First-principles data

r²SCAN+D4 gives orthorhombic bromine nitrate (NO3Br) (#19) a volume of 15.7 Å³/atom.

PBE0 predicts that cubic cesium silver scandium fluoride (Cs2AgScF6) (#225) has a volume of 18.6 Å³/atom.

DFT (r2SCAN) predicts that orthorhombic ZrRbSbO5 (#62) has a volume of 15.8 Å³/atom.

r²SCAN+rVV10 gives tetragonal cesium calcium bromide (Cs2CaBr4) (#139) (non-spin-polarized) a volume of 40.3 Å³/atom.

Experimentally, BaFeF4 (Cmc21) has a volume of 15.33 Å³/atom (diffraction). r²SCAN+U gives orthorhombic barium iron fluoride (BaFeF4) (#36) a volume of 15.2 Å³/atom.

DFT (r2SCAN) predicts that tetragonal barium strontium ruthenium oxide (BaSrRu2O6) (#123) has a volume of 12.6 Å³/atom.

DFT (PBE) predicts that orthorhombic scandium iron cobalt boride (ScFeCo2B2) (#65) has a volume of 10.4 Å³/atom.

r²SCAN+rVV10 predicts that tetragonal ordered CoI0.5Br2.5 (#92) has a volume of 31.9 Å³/atom.

DFT (r2SCAN) predicts that hexagonal ordered Na2.5Li0.5Sb (#187) has a volume of 27.5 Å³/atom.

r²SCAN+U gives CrOsO4 (Cmmm) a volume of 10.3 Å³/atom.

DFT (r2SCAN) gives La5Cu4P4O4Cl2 (I4/mmm) a volume of 17.8 Å³/atom.

DFT (PBE) gives tetragonal scandium aluminum silicide (Sc3Al8Si) (#123) a volume of 17.0 Å³/atom.